compound & symmetry & case & functional & remark & result & expt. \\
\hline
intermetallic TaPt$_2$ & No. 139 & - & HSE & - & density of states within about 0.4 eV of the Fermi energy 0.293 states/eV per atom; largest normal-mode wavenumber at the simulation cell's Brillouin-zone center 184.5 cm⁻¹ & - \\
ordered Cu$_2$ZrSe$_{1.5}$S$_{1.5}$ & No. 8 & - & GGA-PBEsol & without LO-TO splitting & highest optical phonon frequency at Γ 362 cm⁻¹ & - \\
cadmium yttrium carbide CdY$_3$C & No. 221 & - & MACE-MPA-0 (machine-learned potential) & - & frequency of the lowest Γ-point optical mode (negative values denote imaginary frequencies) 86.83 cm⁻¹ & - \\
intermetallic CaLaPdAu & No. 216 & - & GGA-PBEsol & - & frequency of the lowest Γ-point optical mode (negative values denote imaginary frequencies) 46.52 cm⁻¹; λ$_e$-ph 0.524; conduction-electron mean free path at 300 K 5.117 nm & - \\
Mg2Zn2SSe3 & R3m & on the lattice of Cd2Zn2SSe3 & r2SCAN+D3(BJ)+SOC & - & calculated minimum direct band gap 1.948 eV & - \\
Cd$_4$MgZnSe$_5$Te & No. 8 & biaxially strained by -2% in the (001) plane & r²SCAN & - & calculated energy gap 1.18 eV & - \\
GeP$_2$ (germanium diphosphide) & No. 205 & - & LDA+SOC & - & density of states within about 0.4 eV of the Fermi energy 0.274 states/eV per atom & - \\
K$_4$HClBr$_2$ & No. 10 & biaxially strained by +2.25% in the (001) plane & GGA-PBEsol & - & strain energy per atom 2.264 meV atom⁻¹; average in-plane stress (tensile positive) 0.505 GPa & - \\
chalcopyrite zinc tin arsenide & - & [001] axis strained uniaxially by -0.8% & HSE & - & calculated energy gap 0.65 eV & unstrained ZnSnAs2 (I-42d): band gap = 0.7 eV (polycrystal, thermal gap from Arrhenius slope of high-temperature conductivity) \\
intermetallic CoPdCu$_2$In & No. 156 & - & LDA & not the ground state & density of states within about 0.2 eV of the Fermi energy 1.250 states/eV per atom; spin polarization near the Fermi level -68.08 %; largest single-site spin moment (m$_{max}$) 1.454 μ_B & - \\
cadmium mercury zinc telluride Cd$_3$HgZn$_2$Te$_6$ & No. 156 & - & LDA & - & calculated energy gap 0.36 eV & - \\
Hf2Se & P63/mmc & - & r²SCAN & - & electrical resistivity at 300 K 62.7 uOhm cm & - \\
ScRhAgAu & Pmmm & - & PET-MAD-S 1.6 (machine-learned potential) & - & E$_{form}$ -0.56 eV/atom & - \\
CaRu$_2$GeP & No. 107 & - & HISS+SOC & - & calculated energy gap 0.00 eV & - \\
K2PbF2Cl2 & I4/mmm & - & GGA-PBEsol & - & E$_{form}$ -2.08 eV/atom & - \\
half-Heusler YNiBi & No. 216 & P = 8 GPa & GW (G₀W₀@PBE) & - & calculated minimum direct band gap 1.576 eV & - \\
Au$_{2}$TeS & Cmc2$_{1}$, #36 & - & OFR2 & doubtful: it relaxed to a cell whose proportions differ from the given one's by over 8% & density of states within about 0.2 eV of the Fermi energy 0.150 states/eV per atom & - \\
Mg$_2$Sn$_3$S$_3$Se$_2$ & No. 166 & - & optB88-vdW & doubtful: the gap is so narrow that the bands may be inverted & electron effective mass 0.31 m₀ & - \\
lead magnesium sulfide Pb$_4$MgS$_5$ & No. 166 & same cell size and shape as Pb$_4$CdS$_5$ & HSE & - & average nearest-neighbor distance ⟨d$_{NN}$⟩ 2.907 angstrom; average Mg-site bond length (6 nearest neighbors) 2.752 angstrom & - \\
Ba$_2$Ag$_5$BiSe$_5$S & No. 8 & - & rev-vdW-DF2 & doubtful: it includes the strain energy of another functional's geometry & excess enthalpy over a mechanical mixture of C2/m Ba$_2$Ag$_5$BiS$_6$ and C2/m Ba$_2$Ag$_5$BiSe$_6$ 3.461 meV atom⁻¹ & - \\
BaSiF$_6$ (barium silicofluoride) & No. 166 & +3% [0001] uniaxial strain, lateral dimensions fixed & PET-MAD-S 1.6 (machine-learned potential) & without LO-TO splitting & highest optical phonon frequency at Γ 695 cm⁻¹ & - \\
intermetallic PdAuCuIn & No. 47 & - & WC & - & density of states within about 0.2 eV of the Fermi energy 0.395 states/eV per atom; mean carrier speed at the Fermi energy 7.253 10⁵ m/s & - \\
Fr2CuAgTiSe4 & C222 & - & PET-MAD-S 1.6+D3(BJ) (machine-learned potential) & without LO-TO splitting & highest optical phonon frequency at Γ 316 cm⁻¹ & - \\
AgCuTl2S4 & I-42m & +3.6% biaxial strain in the (001) plane & LDA & - & volume per atom 23.1 Å³/atom & - \\